First-principles data

Q: What does r²SCAN give for BiTe (bismuth monotelluride) (space group Fm-3m)?
A: The mean density of states in a window of roughly ±0.4 eV centred on E_F is 0.756 states/eV per atom.

Q: What does HISS+SOC give for Nb2GaSn3 (space group Fdd2)?
A: The mean density of states in a window of roughly ±0.4 eV centred on E_F is 0.367 states/eV per atom.

Task: estimate the r²SCAN result for C14 TiCr2 (space group P6_3/mmc) (at 3 gigapascals).
Answer: mean density of states in a window of roughly ±0.4 eV centred on E_F 0.662 states/eV per atom

Task: estimate the rev-vdW-DF2 result for In5BiTe9 (space group Cm) (remark: doubtful: this method may have relaxed the cell to another structure than the given one).
Answer: mean density of states in a window of roughly ±0.4 eV centred on E_F 0.343 states/eV per atom

Task: estimate the r²SCAN result for Li (lithium) (space group I4/mmm).
Answer: mean density of states in a window of roughly ±0.4 eV centred on E_F 0.441 states/eV per atom, G_H 4.24 GPa, Young's modulus (Voigt–Reuss–Hill average) 11.48 GPa, elastic modulus C11 27.23 GPa, elastic modulus C12 1.51 GPa and elastic modulus C13 10.57 GPa
When Li (Im-3m) is measured, the Young's modulus is 12 GPa. When Li (bcc, Im-3m) is measured, the shear modulus is 4.3 GPa.

Q: What does r²SCAN give for Mn2ZnAu3 (space group Cmmm)?
A: The mean density of states in a window of roughly ±0.4 eV centred on E_F is 0.388 states/eV per atom and the largest local spin magnetic moment μ_spin is 4.111 Bohr magnetons.

Task: estimate the PBEsol result for Rh6PdCu (space group C2/m) (+1.5% (001) biaxial strain).
Answer: mean density of states in a window of roughly ±0.4 eV centred on E_F 1.382 states/eV per atom, E(ε) − E(0) 8.059 meV per atom and avg. in-plane stress (+ = tension) 6.203 GPa

Task: estimate the PBEsol result for RbFeCl3 (space group Pm-3m).
Answer: mean density of states in a window of roughly ±0.4 eV centred on E_F 0.834 states/eV per atom, G_H 21.66 GPa, Young's modulus (Voigt–Reuss–Hill average) 55.45 GPa, largest local spin magnetic moment μ_spin 3.298 Bohr magnetons, Poisson's ratio (Hill) 0.280 and aggregate compressional wave velocity V_P 4.437 km s⁻¹
As measured, RbFeCl3 (P63/mmc) has an ordered moment of 2 μB (for Fe, 1.6 K, neutron powder diffraction).